According to SevenNet-l3i5 (machine-learned potential), Ca₂TiTeO₆ in C2/m has a G_VRH of 62.35 GPa, a VRH-averaged elastic modulus E of 163.9 GPa, a Poisson's ratio (Hill) of 0.314, a longitudinal wave velocity of the polycrystalline aggregate of 7.105 km/s, a S-wave velocity of the polycrystalline material of 3.698 km/s and an elastic-constant Debye temperature TD of 526.6 K.
According to PET-OMAD-S (machine-learned potential), ordered InP₀.₄As₀.₆ in R3m has a G_VRH of 27.03 GPa, a VRH-averaged elastic modulus E of 70.04 GPa, an elastic stiffness constant C11 of 100.2 GPa, an elastic stiffness constant C12 of 39.04 GPa, an elastic stiffness constant C13 of 31.97 GPa and an elastic stiffness constant C33 of 107.0 GPa.
According to PET-OMat-S (machine-learned potential), Gd2O3 in P-4m2 has a G_VRH of 42.98 GPa, a VRH-averaged elastic modulus E of 113.2 GPa, an elastic stiffness constant C11 of 171.6 GPa, an elastic stiffness constant C12 of 92.04 GPa, an elastic stiffness constant C13 of 54.11 GPa and an elastic stiffness constant C33 of 184.5 GPa. Experiment gives Gd2O3 (monoclinic, C2/m) a shear modulus of 58 GPa (polycrystal, 293 K, zero porosity, read from graph). Experiment gives Gd2O3 (phase not stated) a Young's modulus of 124 GPa (ceramic, containing about 2% Tb, sintered at 1500 C).
At the MACE-MPA-0 (machine-learned potential) level, HfNbC₂ in Imma shows a G_VRH of 195.2 GPa, a VRH-averaged elastic modulus E of 482.1 GPa, a largest normal-mode wavenumber at the simulation cell's Brillouin-zone center of 717.6 cm⁻¹ and a ΔE vs. R-3m order of 6.863 meV/atom.
According to PET-OMat-S (machine-learned potential), Sc2AlGaN4 in Pmmm has a G_VRH of 146.0 GPa, a VRH-averaged elastic modulus E of 352.2 GPa, a Poisson's ratio (Hill) of 0.206, a longitudinal wave velocity of the polycrystalline aggregate of 9.073 km/s, a S-wave velocity of the polycrystalline material of 5.519 km/s and an elastic-constant Debye temperature TD of 828.7 K.
According to PET-OMAD-S (machine-learned potential), Au in Cmcm (remark: doubtful) has a G_VRH of 25.98 GPa, a VRH-averaged elastic modulus E of 73.97 GPa, an energy relative to the face-centred cubic (fcc) structure of 5.08 meV/atom, a Poisson's ratio (Hill) of 0.423, a longitudinal wave velocity of the polycrystalline aggregate of 3.187 km/s and a S-wave velocity of the polycrystalline material of 1.161 km/s. Experimentally, Au (Fm-3m) has a shear modulus of 27 GPa (polycrystal, pure, annealed) and a longitudinal speed of sound of 3.24 km/s (polycrystal, 295 K). Experimentally, Au (fcc, Fm-3m) has a Young's modulus of 80 GPa (298 K) and a Poisson's ratio of 0.42. Experimentally, Au (phase not stated) has a transverse speed of sound of 1.2 km/s (from measured elastic properties).
According to PET-MAD-S 1.6 (machine-learned potential), PbSiC₂ in I-42d has a G_VRH of 101.9 GPa, a VRH-averaged elastic modulus E of 251.0 GPa, an elastic stiffness constant C11 of 251.1 GPa, an elastic stiffness constant C12 of 103.8 GPa, an elastic stiffness constant C13 of 114.8 GPa and an elastic stiffness constant C33 of 233.5 GPa.
At the Stillinger-Weber (force field) level, CdHgZnSe3 in Imm2 shows a G_VRH of 25.10 GPa and a VRH-averaged elastic modulus E of 65.61 GPa.
At the MACE-MPA-0 (machine-learned potential) level, V4CN3 in Pmmm shows a G_VRH of 126.0 GPa and a VRH-averaged elastic modulus E of 332.2 GPa.
At the PET-OMat-S (machine-learned potential) level, ordered Ga₀.₅Al₀.₅P₀.₅Sb₀.₅ in Pm shows a G_VRH of 35.31 GPa, a VRH-averaged elastic modulus E of 88.42 GPa, a Poisson's ratio (Hill) of 0.252, a Vickers hardness HV from an empirical formula of 5.332 GPa, a longitudinal wave velocity of the polycrystalline aggregate of 5.085 km/s and a S-wave velocity of the polycrystalline material of 2.927 km/s.
According to SevenNet-l3i5 (machine-learned potential), In₃NPAs in P3m1 has a G_VRH of 26.53 GPa, a VRH-averaged elastic modulus E of 69.65 GPa, an elastic stiffness constant C11 of 93.01 GPa, an elastic stiffness constant C12 of 41.92 GPa, an elastic stiffness constant C13 of 42.82 GPa and an elastic stiffness constant C33 of 119.9 GPa.
According to GGA-PBE, β-silicon nitride (started as P63) has a G_VRH of 120.7 GPa, a VRH-averaged elastic modulus E of 309.1 GPa, an elastic stiffness constant C11 of 403.9 GPa, an elastic stiffness constant C12 of 181.8 GPa and an elastic stiffness constant C13 of 104.7 GPa. When it is measured, the shear modulus is 123 GPa (β), the Young's modulus is 304 GPa (β, ceramic, sintered), the C11 is 438 GPa (β, ceramic, single-crystal constants from X-ray elastic constants via Kröner model, gas-pressure sintered, X-ray diffraction sin²ψ), the C12 is 195 GPa (single crystal, Brillouin scattering) and the C13 is 127 GPa (β, single crystal).
According to MACE-MPA-0 (machine-learned potential), SiGe in P63/mmc has a G_VRH of 21.51 GPa, a VRH-averaged elastic modulus E of 59.00 GPa and a ΔE relative to Imm2 of 337.5 meV/atom.
According to GGA-PBEsol, CsCl-type ZnTi has a G_VRH of 51.57 GPa, a VRH-averaged elastic modulus E of 136.2 GPa, an elastic stiffness constant C11 of 147.6 GPa, an elastic stiffness constant C12 of 116.2 GPa, an elastic stiffness constant C44 of 107.8 GPa and a Poisson's ratio (Hill) of 0.321.
At the MACE-MPA-0 (machine-learned potential) level, Mg₃Si₂GeP₆ in P31m shows a G_VRH of 15.76 GPa, a VRH-averaged elastic modulus E of 43.00 GPa, an elastic stiffness constant C11 of 63.80 GPa, an elastic stiffness constant C12 of 44.11 GPa, an elastic stiffness constant C13 of 36.18 GPa and an elastic stiffness constant C33 of 130.6 GPa.
According to MACE-MPA-0 (machine-learned potential), LaPtBi in F-43m (on the lattice of DyPtBi) has a G_VRH of 36.61 GPa, a VRH-averaged elastic modulus E of 100.8 GPa, an elastic stiffness constant C11 of 205.1 GPa, an elastic stiffness constant C12 of 100.8 GPa, an elastic stiffness constant C44 of 28.79 GPa and a Poisson's ratio (Hill) of 0.376.
At the PET-OMAD-S (machine-learned potential) level, YIn₃Al₂N₆ in Cm shows a G_VRH of 55.53 GPa and a VRH-averaged elastic modulus E of 147.9 GPa.
At the PET-OMat-S (machine-learned potential) level, Fe₃SnSi in R3m shows a G_VRH of 58.10 GPa, a VRH-averaged elastic modulus E of 149.1 GPa, an elastic stiffness constant C11 of 222.7 GPa, an elastic stiffness constant C12 of 101.4 GPa, an elastic stiffness constant C13 of 51.49 GPa and an elastic stiffness constant C33 of 192.0 GPa.
At the PET-OMAD-S (machine-learned potential) level, Li2VNbO6 in R3 shows a G_VRH of 51.29 GPa, a VRH-averaged elastic modulus E of 132.6 GPa, an elastic stiffness constant C11 of 193.8 GPa, an elastic stiffness constant C12 of 56.66 GPa, an elastic stiffness constant C13 of 63.92 GPa and an elastic stiffness constant C33 of 205.0 GPa.
According to GGA-PBEsol, CuInSe₂ (copper indium diselenide) in P-4m2 (at 2 GPa) (remark: doubtful: the k-mesh, or the interpolation on it, may be too coarse) has a G_VRH of 20.11 GPa, a VRH-averaged elastic modulus E of 55.25 GPa, an elastic stiffness constant C11 of 108.2 GPa, an elastic stiffness constant C12 of 47.33 GPa, an elastic stiffness constant C13 of 64.47 GPa and an elastic stiffness constant C33 of 88.17 GPa. In the lab, CuInSe2 (I-42d) at ambient pressure shows a shear modulus of 21.81 GPa (polycrystal, 295 K, from pulse-echo speeds of sound). In the lab, CuInSe2 (chalcopyrite, I-42d) at ambient pressure shows a Young's modulus of 68.8 GPa (ultrasound).
At the PET-OMAD-S (machine-learned potential) level, ordered Sn₀.₂Si₀.₈C in I-4m2 shows a G_VRH of 147.5 GPa, a VRH-averaged elastic modulus E of 353.7 GPa, an elastic stiffness constant C11 of 430.6 GPa, an elastic stiffness constant C12 of 34.06 GPa, an elastic stiffness constant C13 of 121.7 GPa and an elastic stiffness constant C33 of 346.1 GPa.
According to SevenNet-l3i5 (machine-learned potential), Pb₄SnSe₅ in I4/mmm has a G_VRH of 21.38 GPa, a VRH-averaged elastic modulus E of 55.50 GPa, an elastic stiffness constant C11 of 73.15 GPa, an elastic stiffness constant C12 of 47.46 GPa, an elastic stiffness constant C13 of 16.64 GPa and an elastic stiffness constant C33 of 103.7 GPa.
At the MACE-MPA-0 (machine-learned potential) level, Ti₂IrCo₅ in Amm2 shows a G_VRH of 71.76 GPa, a VRH-averaged elastic modulus E of 190.9 GPa, a Poisson's ratio (Hill) of 0.330, a longitudinal wave velocity of the polycrystalline aggregate of 5.361 km/s, a S-wave velocity of the polycrystalline material of 2.700 km/s and an elastic-constant Debye temperature TD of 390.6 K.
At the MACE-MPA-0 (machine-learned potential) level, CoPdGe in P3m1 shows a G_VRH of 34.02 GPa, a VRH-averaged elastic modulus E of 93.89 GPa, an elastic stiffness constant C11 of 156.6 GPa, an elastic stiffness constant C12 of 106.1 GPa, an elastic stiffness constant C13 of 105.9 GPa and an elastic stiffness constant C33 of 252.5 GPa.